First-principles data

## LiBaIn2P3 (P63/mmc)
r2SCAN results
atomic volume: 25 Å^3/atom

## K$_2$Pb(CO$_3$)$_2$ (R-3m, no. 166)
r2SCAN results
atomic volume: 15 Å^3/atom

## LaBiTa$_2$O$_8$ (C2, no. 5)
r2SCAN+rVV10 results
atomic volume: 13 Å^3/atom

## cesium stannate (Cmcm, no. 63)
r2SCAN results
atomic volume: 21 Å^3/atom

## lanthanum oxyiodide (R-3m, no. 166)
r2SCAN+D4 results
atomic volume: 27 Å^3/atom
experimental value: LaOI (P4/nmm): volume = 26.12 Å³/atom (diffraction)

## HgGeTe$_5$ (I-4, no. 82)
r2SCAN+rVV10 results
atomic volume: 33 Å^3/atom

## Y2SiCl2 (P63mc)
r2SCAN+rVV10 results
atomic volume: 26 Å^3/atom

## Li$_6$PbSi (R-3m, no. 166)
r2SCAN results
atomic volume: 16 Å^3/atom

## CuHgAlCl$_6$ (C2, no. 5)
r2SCAN+D4 results
atomic volume: 27 Å^3/atom

## LiBaSrAu (Pmmn, no. 59)
r2SCAN results
atomic volume: 35 Å^3/atom

## SrCdO₂ (R3̄m, rhombohedral)
HSE06 results
atomic volume: 15 Å^3/atom

## Zr$_2$N$_2$Se (P6$_3$/mmc, no. 194)
r2SCAN+rVV10 results
atomic volume: 15 Å^3/atom